We ran r2SCAN on Hg2Be2SeTe3 in P3m1 (+1.6% biaxial strain in the (10-10) plane) and found that its unit-cell edge length c is 14.46 Å, its volumetric mass density is 6.551 g cm⁻³, its average nearest-neighbor distance is 2.544 Å, its shortest Be nearest-neighbour distance is 2.452 Å, its longest Be bond length in the first coordination shell is 2.578 Å and its lattice strain Δd/d_0 of the (10-10) planes is -1.422 %.
We ran rev-vdW-DF2 on Ag2Cl6Te in R-3 (R-3 ordering, 33% unlike pairs) (remark: doubtful: a label or description may not fit the structure that was computed) and found that its volume per atom is 25.3 Å³/atom.
We ran optPBE-vdW on C4Ru3Ti3 in P3m1 and found that its volume per atom is 12.5 Å³/atom.
We ran HSE06+D3(BJ) on IrSeBr in Pmmn and found that its calculated E_gap is 0.62 eV.
We ran MACE-MPA-0 (machine-learned potential) on Hf3NiRh2 in P4/mmm and found that its bulk modulus K is 156 GPa.
We ran rev-vdW-DF2 on MoSe4Te4W3 in Cm (+2% axial strain along [100] at fixed cross-section) and found that its energy relative to the unstrained structure is 0.989 meV/atom and its uniaxial stress (tension positive) is 0.733 GPa.
When AlBr6Ga in Fm-3m is calculated with SevenNet-l3i5 (machine-learned potential), the formation energy per atom is -0.76 eV per atom.
We ran HSE06 on CuHfSc2 in P4/mmm and found that its calculated E_gap is 0.00 eV.
We ran SOGGA on C2O6SrZn in R-3 and found that its electron effective mass m* is 0.96 m₀.
When Al3V4 in I4/mmm is calculated with SCAN, the DOS near E_F (about ±0.2 eV) is 0.555 states/eV per atom.
We ran PBEsol on S3Sb2 in R-3c (remark: doubtful: it relaxed to a cell whose proportions differ from the given one's by over 8%) and found that its volume per atom is 26.0 Å³/atom. When S3Sb2 (Pnma) is measured, the volume is 24.37 Å³/atom (diffraction).
We ran HSE06 on Re4SiV3 in Pmmm (remark: doubtful: it includes the strain energy of another functional's geometry) and found that its formation energy per atom is -0.51 eV per atom.
When CoGePdSi3 in R3m (at the lattice parameters of CoNiGeSi3) is calculated with MACE-MPA-0 (machine-learned potential), the bulk modulus K is 221 GPa.
We ran r2SCAN on Zn3CdPb4As6Sb2 in P1 (on the lattice of Zn3CdSn4As6Sb2) and found that its calculated E_gap is 0.00 eV.
We ran SevenNet-0 (machine-learned potential) on Ba2Hf3O9Sr in P4/mmm (remark: without LO-TO splitting) and found that its ω_max(Γ) is 769 cm⁻¹.
When CoMoSi in Pnma is calculated with r2SCAN, the volume per atom is 12.4 Å³/atom.
We ran HSE06 on Fe2MnNi in Fm-3m and found that its DOS near E_F (about ±0.2 eV) is 0.365 states/eV per atom, its spin polarization near the Fermi level is -35.43 % and its highest spin magnetic moment among all atomic sites is 4.034 μB.
We ran r2SCAN on AgCu5P in P4/mmm (under biaxial strain of +1.2% in the (100) plane) and found that its volume per atom is 13.3 Å³/atom.
When Au6InSn in Cmmm is calculated with r2SCAN, the formation energy per atom is -0.07 eV per atom.
We ran r²SCAN+rVV10 on Hg2MgSTe2 in I-4m2 (+0.5% biaxial strain in the (110) plane) and found that its calculated minimum direct band gap is 0.493 eV.
When HfNi7 in P-6m2 is calculated with vdW-DF2, the total magnetic moment per atom is 0.09 μB/atom.
When LaSb in P63/mmc is calculated with PET-OMat-S (machine-learned potential), the volume per atom is 36.4 Å³/atom. In the lab, LaSb (Fm-3m) shows a volume of 34.35 Å³/atom (diffraction).
When Cd4SSe2Te in I-42m is calculated with HSE06, the calculated E_gap is 1.53 eV.
When A15 IrV3 is calculated with r2SCAN (remark: doubtful), the DOS near E_F (about ±0.2 eV) is 0.597 states/eV per atom.